crystal & symmetry & case & expt. & functional & remark & result \\
\hline
1T-PtSe$_{2}$ & - & - & - & r²SCAN+rVV10 & - & ΔE$_{f}$ -0.44 eV atom⁻¹ \\
Sr16Zr7PoO32 & P-1 & - & - & r²SCAN0 & - & ΔE$_{f}$ -3.27 eV atom⁻¹ \\
Zr3Zn2Si3 & Pmma & - & - & r²SCAN & - & average volume per atom 16.9 Å³ per atom \\
ZnBeSe2 & Pca21 & - & - & r²SCAN & - & total magnetic moment per atom 0.00 μB per atom \\
Co$_{4}$Ni$_{16}$OsPt$_{19}$ & #79 & - & - & r²SCAN & - & average volume per atom 13.2 Å³ per atom \\
BiCu15CdZn8Ge7S32 & P-4 & - & - & r²SCAN & - & ΔE$_{f}$ -0.55 eV atom⁻¹ \\
CaLaAlSiN$_{4}$ & #29 & - & - & HSE06 & - & calculated E$_{g}$ 3.66 eV \\
Ru$_2$PrSi$_2$ & I4/mmm, #139 & - & - & r²SCAN & - & shear modulus 86 GPa; modulus of elasticity 214 GPa \\
Hf3Se2S4 & C2/m & - & - & HSE06 & - & calculated E$_{g}$ (direct) 2.33 eV; calculated band-gap energy (incl. SOC) 1.64 eV \\
beta-MgMoO$_{4}$ & - & - & optical gap 4.97 eV (the energy at which the edge's Urbach tails converge, from 100 to 500 K, by optical absorption, on a single crystal) & r²SCANh & - & calculated E$_{g}$ (direct) 5.08 eV; calculated density 3.84 g/cm^3; formation energy ΔE$_{cp}$ relative to the most competing phases -45 meV/atom \\
Ir$_{5}$Si$_{3}$ & #166 & - & - & r²SCAN & - & average volume per atom 14.3 Å³ per atom \\
Ba$_{2}$BiMgO$_{6}$ & #225 & - & - & r²SCAN+rVV10 & - & calculated density 6.99 g/cm^3; formation energy ΔE$_{cp}$ relative to the most competing phases 68 meV/atom; cohesive energy 4.85 eV atom⁻¹; total density of states (TDOS) at E$_{F}$ 0.54 per eV per atom \\
LaMg$_{2}$TaO$_{6}$ & #86 & (001) facet, against: GaAs & - & r²SCAN & about 1.8 eV more on a face of like energy & semilocal ionisation potential IP = E$_{vac}$ − E$_{V}$ 5.42 eV; χ (semilocal DFT) 0.98 eV \\
K2HgSe2 & C2/m & - & - & r²SCAN+rVV10 & - & ΔE$_{f}$ -0.98 eV atom⁻¹ \\
Ca5Ta4O15 & P-3m1 & - & - & r²SCAN & - & total magnetic moment per atom 0.00 μB per atom \\
Hf2Sb & P63/mmc & - & - & r²SCAN & - & calculated density 12.41 g/cm^3; formation energy ΔE$_{cp}$ relative to the most competing phases 206 meV/atom; cohesive energy 5.41 eV atom⁻¹; total density of states (TDOS) at E$_{F}$ 1.00 per eV per atom \\
LiBi2Te4 & R-3m & - & - & r²SCAN+rVV10 & - & exfoliation energy 23.3 meV Å⁻²; exfoliation energy excluding the vdW contribution 7.7 meV Å⁻² \\
apatite-type Ba$_{5}$V$_{3}$O$_{12}$Cl & - & neutral O-site vacancy & - & r²SCAN+U & - & change in net spin moment caused by a single vacancy 0.00 μ_B \\
Hg$_{3}$GaF$_{6}$ & #166 & - & - & a fit to the RPA's screening (on r²SCAN's bands) & - & range-separation parameter of the model dielectric function 1.25 Å⁻¹ \\
rhombohedral BaTiO$_{3}$ & - & (11$\bar{2}$0) facet & - & r²SCAN & - & surface energy σ 1.16 J/m^2 \\
YAlN$_{2}$ & #43 & - & - & r²SCAN & - & average volume per atom 12.7 Å³ per atom \\
YScS$_{3}$ & #62 & - & - & r²SCAN & - & average volume per atom 21.3 Å³ per atom \\
BiS$_{2}$ & #12 & - & - & r²SCAN+rVV10 & - & average volume per atom 24.0 Å³ per atom \\
SrRh2Ge2 & I4/mmm & (116) surface & - & r²SCAN & - & surface energy σ 1.19 J/m^2 \\